DFT results

AlAsGa6Sb6 in Imm2, #44, uniaxial [100] strain of +1%
functional: r2SCAN
calculated band gap Eg: 0.62 eV

Mo4SSe6Te in Cm, #8
functional: HSE06+D3(BJ)
remark: doubtful: the k-points may have missed a band edge, or a crossing of bands
calculated band gap Eg: 1.08 eV

GaIn2PSb2 in P-4m2, #115
functional: LDA
calculated band gap Eg: 0.00 eV

BiCd2O6Sb in R-3, #148
functional: HISS
calculated band gap Eg: 3.89 eV

CuAl2Se3Br in Cm
functional: B3PW91
calculated band gap Eg: 2.75 eV

Zr3RuAl3Sn2 in P-62m
functional: HSE06
calculated band gap Eg: 0.00 eV

Cs2RbI3 in P-3m1
functional: HSE06
calculated band gap Eg: 4.82 eV

Al2GaInN4 in Pmm2, #25
functional: B3PW91
calculated band gap Eg: 3.36 eV

MnCo2Bi in Immm
functional: HSE12s
calculated band gap Eg: 0.00 eV

Au2GaSb in R-3m, #166
functional: HSE06
calculated band gap Eg: 0.00 eV

chalcopyrite AgAlSe2, +2% uniaxial deformation along [001], cell otherwise fixed
functional: WC
calculated band gap Eg: 1.01 eV
measured: unstrained AgAlSe2 (I-42d): band gap = 2.7 eV (powder, diffuse reflectance)

Ba2AlNbO6 in Fm-3m, at 6 GPa
functional: HSE06
calculated band gap Eg: 4.53 eV

zincblende AlN, under +3.6% shear between [001] and [110]
functional: AM05
calculated band gap Eg: 3.01 eV
measured: unstrained AlN (zinc blende, F-43m): band gap = 5.34 eV (indirect)

Fe5Ga2Ni in I4/mmm, #139, biaxial ε∥ = -3%, (100) plane
functional: HSE06
calculated band gap Eg: 0.00 eV

AsBr2Ca4P in P2/m, #10
functional: r2SCAN
calculated band gap Eg: 1.80 eV

Ga4BAs5 in R3m
functional: AM05
remark: doubtful: the gap is so narrow that the bands may be crossed or inverted
calculated band gap Eg: 0.10 eV

Ba2N4TiZr in P4mm, #99, biaxial ε∥ = +1.2%, (001) plane
functional: MN15-L
calculated band gap Eg: 1.36 eV

TiTaGaC in P-3m1, -3% biaxial strain in the (0001) plane
functional: HSE06
calculated band gap Eg: 0.00 eV

Ag2S4W in I-42m, #121
functional: DD-RSH-CAM
calculated band gap Eg: 2.57 eV

GeSi2Sn3 in Cm, #8
functional: HSE06
calculated band gap Eg: 0.74 eV

Ti2CoPb in F-43m
functional: WC
calculated band gap Eg: 0.00 eV

ordered Mg0.75Cd0.25Se in R-3m, #166
functional: HSEsol
calculated band gap Eg: 1.83 eV

MgCd2HgS4 in Pm, +2.4% uniaxial strain along [001], other dimensions held
functional: LDA
calculated band gap Eg: 0.82 eV

AuC2K in P4/mmm, #123
functional: DD-r2SCANH
calculated band gap Eg: 3.59 eV

CHfN2Ti2 in Imm2, #44
functional: HSE06
calculated band gap Eg: 0.00 eV

Ba4AsP11 in P1
functional: r2SCAN
calculated band gap Eg: 1.59 eV

In2Se4Zn in P-42m, #111, biaxial ε∥ = -2%, (001) plane
functional: HSE06
calculated band gap Eg: 1.88 eV
measured: unstrained In2Se4Zn (phase not stated): band gap = 1.82 eV (one of three discrepant reported values)

AgIn in Pmma, #51
functional: HSEsol+SOC
calculated band gap Eg: 0.00 eV

AuGeLiS2Se2Sr in P1, #1
functional: rev-vdW-DF2
calculated band gap Eg: 0.56 eV

AgBrO2Sr2 in R-3m, #166
functional: HSE06
calculated band gap Eg: 4.20 eV

ordered Mg0.5Cd0.5Se in Cm, #8
functional: HSE06
calculated band gap Eg: 2.46 eV

beta-InSe in P63/mmc, #194, uniaxial [11-20] strain of -1%
functional: RS-DDH
calculated band gap Eg: 1.35 eV
measured: unstrained InSe (P63/mmc): band gap = 1.34 eV (single crystal, 17 K, optical absorption edge)